Computed values

Q: What does DFT (PBEsol) give for AuSnBi (No. 216)?
A: The average Fermi velocity is 7.636 10⁵ m/s.

Q: What does MACE-MPA-0 (machine-learned potential) give for MgNiTh<sub>2</sub>N<sub>4</sub> (No. 25) (remark: doubtful: it relaxed to a cell whose proportions differ from the given one's by over 8%; without LO-TO splitting)?
A: The ω<sub>max</sub>(Γ) is 551 cm⁻¹.

Q: What does DFT-LDA give for Ge2STe2Se (Cm)?
A: The calculated electronic band gap is 0.0 eV.

Q: What does evGW0@PBEsol give for HfS<sub>2</sub> (No. 166) (-0.5% uniaxial strain along [0001]) (remark: doubtful: the step to a band edge, which was taken from another method's bands, may not hold here)?
A: The calculated electronic band gap is 2.0 eV.
In experiments on unstrained HfS2 (1T layered, P-3m1), the band gap is 2.0 eV.

Q: What does r2SCAN meta-GGA give for AgSbF6 (R-3) (remark: doubtful: it relaxed to a cell whose proportions differ from the given one's by over 8%)?
A: The orientationally averaged effective hole mass (harmonic average) is 6.875 m0, the G<sub>VRH</sub> is 5.16 GPa, the modulus of elasticity (Hill average) is 13.66 GPa, the stiffness matrix element C11 is 20.28 GPa and the stiffness matrix element C12 is 5.95 GPa.

Q: What does r2SCAN meta-GGA give for LaAuZn2Ge (Imm2)?
A: The resistivity ρ at 300 K is 22 μΩ·cm.

Q: What does GFN1-xTB (tight binding) give for zinc-blende BeSe (F-43m) (+2.4% biaxial strain in the (111) plane) (remark: without LO-TO splitting)?
A: The ω<sub>max</sub>(Γ) is 542 cm⁻¹.
In the lab, BeSe (F-43m) shows a highest zone-centre phonon of 501 cm⁻¹ (film, Raman scattering).

Task: estimate the HSE06 hybrid DFT result for ordered Mg<sub>0.75</sub>Hg<sub>0.25</sub>O (No. 12).
Answer: calculated electronic band gap 2.3 eV

Task: estimate the HSE06 hybrid DFT result for ordered Cd<sub>0.2</sub>Hg<sub>0.4</sub>Zn<sub>0.4</sub>Se (No. 119).
Answer: calculated electronic band gap 1.0 eV

Task: estimate the vdW-DF-cx result for ordered CdSi<sub>1.5</sub>Ge<sub>0.5</sub>O<sub>5</sub> (No. 2) (remark: doubtful: it includes the strain energy of another functional's geometry).
Answer: E<sub>f</sub> -2.3 eV per atom

Q: What does mBEEF give for PbHg2ZnTe4 (Pmm2) (remark: doubtful: the gap is so narrow that the bands may be inverted)?
A: The conduction-band effective mass is 0.17 m0.

Q: What does r2SCAN meta-GGA give for LaBiCu<sub>2</sub>O<sub>2</sub>Te<sub>2</sub> (No. 99) (remark: without LO-TO splitting)?
A: The ω<sub>max</sub>(Γ) is 396 cm⁻¹.

Q: What does r2SCAN meta-GGA give for TaZnSi<sub>2</sub> (No. 123) (on the lattice of TaZnAl2)?
A: The density of states within about 0.2 eV of the Fermi energy is 0.583 states/eV per atom, the unscreened plasma energy averaged over polarisation directions is 7.434 eV, the Drude ħω_p (ab-plane component) is 7.223 eV, the intraband plasma energy for polarisation parallel to the c axis is 7.839 eV, the direction-averaged resistivity scaling figure of merit (ρ<sub>0λ</sub>) is 7.127 10⁻¹⁶ Ω m² and the resistivity–mean free path product in the basal plane is 7.516 10⁻¹⁶ Ω m².

Task: estimate the r2SCAN meta-GGA result for AlPO<sub>3</sub>Se (No. 1).
Answer: orientationally averaged effective hole mass (harmonic average) 2.506 m0

Task: estimate the HSE06 hybrid DFT result for ZrSn<sub>6</sub> (No. 225) (remark: doubtful: the k-mesh, or the interpolation on it, may be too coarse).
Answer: density of states within about 0.2 eV of the Fermi energy 0.383 states/eV per atom

Q: What does OFR2 give for W?
A: The V/N is 16 Å³/atom.
When W (Im-3m) is measured, the volume is 15.85 Å³/atom (298 K, diffraction).